DFT results

DFT-LDA run on Ni2In3 (P-3m1) finished: formation energy per atom = -0.20 eV atom⁻¹ [measured: formation enthalpy = -103.6 kJ/mol (298.15 K, experimental value quoted from Schmid)]
PW91 run on Ba1 Hf1 O2 S1 (P4/mmm, tetragonal) finished: computed energy band gap = 2.12 eV
DFT (PBEsol) run on double perovskite La2CrFeO6 (R-3, rhombohedral), -1.5% [1-100] uniaxial strain finished: net spin moment = 0.20 Bohr magnetons per atom
DFT (PBE) run on InGa2AlP4 (Pm), +1.5% biaxial strain in the (010) plane, other dimensions held finished: strain-induced change in total energy = 5.164 meV/atom, mean biaxial stress (tension positive) = 2.513 GPa
HSE06 hybrid DFT run on Ge1 Sb2 Se1 Te3, atomically thin sheet, +1% uniaxial strain along the shortest lattice vector finished: computed min. direct gap = 0.691 eV
HSE06 hybrid DFT run on Ba2YNbO6 (barium yttrium niobate) (Fm-3m, cubic) finished: computed min. direct gap = 4.457 eV [measured: band gap = 3.8 eV (powder, diffuse reflectance)]
DFT (PBEsol) run on ordered Rb0.5Li0.5BiO3 (R32, rhombohedral) finished: volumetric mass density = 7.189 g cm⁻³, average nearest-neighbor distance = 2.178 Å, cell parameter a = 5.791 Å, c-axis length = 14.46 Å, mean distance between the rubidium site and the 3 closest atoms = 2.616 Å
DFT (PBE) run on ordered Ti0.5Zr0.5O2 (Cmmm, orthorhombic), at the lattice parameters of TiGeO4 finished: low-frequency dielectric constant = 61.5 [measured: unstrained Ti0.5Zr0.5O2 (disordered (high-temperature form), Pbcn): static permittivity = 43.8 (ceramic, at 8.2 GHz, 96% dense, quenched, cation-disordered)]
DFT (PBEsol) run on ordered CdS0.2Se0.4Te0.4 (Imm2, orthorhombic) finished: electron effective mass = 0.05 m_e
PBE+SOC run on bcc wolfram finished: D(E) averaged from about 0.2 eV below to about 0.2 eV above EF = 0.434 states/eV per atom, mean Fermi speed = 7.667 10⁵ m/s
r2SCAN meta-GGA run on cubic perovskite potassium tantalum oxide, (001) plane strained biaxially by -1% finished: average volume per atom = 12.6 A^3/atom [measured: unstrained KTaO3 (Pm-3m): volume = 12.69 Å³/atom (298 K, diffraction)]
HSE06@PBE run on ordered LiTa0.5Nb0.5O3 (R3, rhombohedral), (0001) plane strained biaxially by +1% finished: computed energy band gap = 5.41 eV
DFT (PBE) run on ordered TaW0.5Mo1.5C3 (Cm, monoclinic) finished: cell parameter a = 9.923 Å, unit-cell edge length b = 4.395 Å, c-axis length = 6.219 Å, volumetric mass density = 11.69 g cm⁻³, average nearest-neighbor distance = 2.160 Å, β (conventional cell) = 108.4 deg
MACE-MPA-0+D3(BJ) (machine-learned potential) run on O2 Sn1 Zn1 (P4mm, tetragonal) (remark: without LO-TO splitting) finished: ω_max(Γ) = 532 cm⁻¹
r2SCAN meta-GGA run on Ti3MoN2 (C2221) (remark: doubtful: it includes the strain energy of another functional's geometry) finished: ΔE vs. Imm2 order = -3.312 meV/atom
PBE+U run on Cd3 Fe3 O8 V1 (C2/m, monoclinic) finished: highest spin magnetic moment among all atomic sites = 3.740 μ_B
DFT (PBE) run on HfSnSe2Te2, sheet, +3% biaxial strain in its plane finished: computed energy band gap = 0.00 eV
PET-OMat-S (machine-learned potential) run on Al1 Co2 Ni2 Si7 (Fmm2, orthorhombic) finished: Voigt–Reuss–Hill shear modulus = 53.16 GPa, VRH Young's modulus = 141.8 GPa
r2SCAN+rVV10 run on Sr2Pb2O3S (Fmm2), +1.6% biaxial strain in the (001) plane finished: computed min. direct gap = 0.730 eV
HSE06@PBE run on ordered In0.75Ga0.25Te0.375Se0.625 (Pm, monoclinic), (001) plane strained biaxially by -2% finished: computed energy band gap = 0.96 eV
BLYP run on N3 Sc2 Y1 (I4/mmm, tetragonal), -2.25% biaxial (110) strain at constant perpendicular cell length finished: D(E) averaged from about 0.2 eV below to about 0.2 eV above EF = 0.018 states/eV per atom
optB88-vdW run on Li2 S4 Sn1 Zn1 (I-42m, tetragonal) (remark: doubtful: it includes the strain energy of another functional's geometry) finished: relative total energy (I-4 phase taken as zero) = 7.65 meV/atom
PET-OMat-S (machine-learned potential) run on NiAs-type palladium monoantimonide finished: average volume per atom = 21.1 A^3/atom [measured: volume = 20.10 Å³/atom (diffraction)]
DFT-LDA run on ordered Si0.5Sn0.5 (R-3m, rhombohedral) finished: D(E) averaged from about 0.2 eV below to about 0.2 eV above EF = 0.164 states/eV per atom
GW (G0W0 from PBEsol) run on cubic BaTiO3 (Pm-3m) finished: computed energy band gap = 3.19 eV [measured: band gap = 3.41 eV (thermal gap from high-temperature equilibrium conductivity (above 600 C), conductivity minimum vs PO2)]
GFN1-xTB (tight binding) run on Al1 As6 Ga4 In1 (P3m1, trigonal) (remark: without LO-TO splitting) finished: ω_max(Γ) = 327 cm⁻¹
DFT (PBE) run on F6 V1 Zr1 (I4/mmm, tetragonal) finished: net spin moment = 0.00 Bohr magnetons per atom
DFT (PBE) run on K1 La1 O6 Ti2 (Amm2, orthorhombic) (remark: without LO-TO splitting) finished: ω_max(Γ) = 709 cm⁻¹
LAK run on Al1 Ga3 P5 Tl1 (R3m, rhombohedral) finished: hole effective mass mh* harmonically averaged over directions = 0.319 m_e
r2SCAN meta-GGA run on ThFe2H2 (P6/mmm) finished: D(E) averaged from about 0.2 eV below to about 0.2 eV above EF = 0.526 states/eV per atom, spin polarization ratio near the Fermi energy = -30.88 %, highest spin magnetic moment among all atomic sites = 2.454 μ_B
DFT (PBE) run on Al4 As1 P1 Se3 (P-6m2, hexagonal) finished: volumetric mass density = 3.752 g cm⁻³, average nearest-neighbor distance = 2.519 Å, cell parameter a = 7.875 Å, c-axis length = 3.714 Å, mean distance between the selenium site and the 4 closest atoms = 2.535 Å
HSE06@PBE run on ordered Mo0.25W0.75S0.5Se1.5, atomically thin sheet, -1% equibiaxial in-plane strain finished: computed energy band gap = 2.08 eV